Calculations on the (010) surface of HfSiO4 (Cmmm) (9.8 Å film) with HSE06@PBE yield a calculated E_gap of 3.0 eV. As measured, bulk HfSiO4 (amorphous) has a band gap of 6.0 eV.

Calculations on orthorhombic GeSnO₄ (#47) with GGA-PBEsol yield a calculated E_gap of 0.7 eV.

Calculations on a (110)-oriented surface of dreyerite (bismuth vanadate) (10.3 Å thick layer) with HSEsol yield a calculated E_gap of 3.7 eV.

Calculations on rock-salt rubidium fluoride with AM05 yield a calculated E_gap of 5.8 eV. Experimentally, it has a band gap of 10.4 eV.

With GGA-PBEsol, we obtain for a (112̄0)-oriented surface of rhombohedral In₂PAs (#160) (4.2 Å thick layer) a calculated E_gap of 1.6 eV.

With GGA-PBEsol, we obtain for the (11-20) surface of NiCoO2 (R-3m) (8.3 Å film) a calculated E_gap of 0.0 eV.

Calculations on rhombohedral Au₃PS₃ (#161) with PBE0@PBE yield a calculated E_gap of 3.0 eV.

With LDA, we obtain for 4H-silicon carbide a calculated E_gap of 2.2 eV. In experiments on SiC (P63mc), the band gap is 3.2 eV (4H, 298 K).

With r²SCAN, we obtain for a (110)-oriented surface of tetragonal MnFePtNi (#99) (9.5 Å thick layer) a calculated E_gap of 0.0 eV.

Calculations on trigonal ScGe₂SbSe₅ (#156) with r²SCAN yield a calculated E_gap of 0.7 eV.

Calculations on a (010)-oriented surface of M'-yttrium tantalate (#13) (5.5 Å thick layer) with LDA yield a calculated E_gap of 4.5 eV. When YTaO4 (P2/c) is measured, the optical gap is 5.1 eV (at an unstated temperature, from absorption and luminescence, on a powder).

With vdW-DF, we obtain for tetragonal NaI₃O₈ (#81) a calculated E_gap of 2.4 eV.

Calculations on a sheet of hexagonal Ga₂TeSe (#186) (layer number N = 1) with SCAN yield a calculated E_gap of 1.7 eV. In experiments on GaTe0.5Se0.5 (alloy, monoclinic, C2/m), the band gap is 1.8 eV (nanostructure, photoluminescence).

Calculations on a (100) film of PdNiGeSi (about 8 Å thick (on the ordered crystal's own axes), with Pt for the outermost Ge) with GGA-PBE yield a calculated E_gap of 0.0 eV.

Calculations on a (001)-oriented surface of CrB-type tungsten monoboride (10.9 Å thick layer) with GGA-PBE yield a calculated E_gap of 0.0 eV. When bulk WB (Cmcm) is measured, the band gap is 0 eV (a metal, no gap).

With GGA-PBEsol, we obtain for monoclinic BeCd₄Se₂Te₃ (#8) a calculated E_gap of 0.6 eV.

With LDA, we obtain for cubic NaZnH₃ (#221) a calculated E_gap of 0.0 eV.

Calculations on a (100)-oriented surface of chalcostibite copper antimony disulfide (15.0 Å thick layer) with HSE yield a calculated E_gap of 0.9 eV. In experiments on bulk CuSbS2 (Pnma), the band gap is 1.5 eV (approximate).

With rVV10, we obtain for a sheet of CdCl2-type cobalt chloride (4L) a calculated E_gap of 0.5 eV. Measurements on CoCl2 (R-3m) find a band gap of 3.9 eV (film, 1 layer, scanning tunnelling spectroscopy at low temperature).

With GW (G0W0 from PBEsol), we obtain for rock-salt sodium chloride a calculated E_gap of 8.0 eV. Measurements on it find a band gap of 8.5 eV (rock-salt, approximate).

With GGA-PBE, we obtain for monoclinic Sn₂PbGe₃Si₄ (#6) a calculated E_gap of 0.0 eV.

With HSE06@PBE, we obtain for a (112̄0)-oriented surface of trigonal Sn₂GeSeTe₂ (#156) (4.3 Å thick layer) a calculated E_gap of 1.3 eV.

Calculations on a (112̄0)-oriented surface of hexagonal cobalt aluminide (CoAl) (#187) (4.1 Å thick layer) with LDA yield a calculated E_gap of 0.0 eV. As measured, bulk CoAl (Pm-3m) has a band gap of 0 eV (metallic, no gap).

With HSE06@PBE, we obtain for a sheet of hexagonal boron nitride (BN) (#187) (3L) a calculated E_gap of 5.8 eV. Experimentally, BN (P-6m2) has an optical gap of 5.83 eV (film, 1 layer, UV-vis absorption).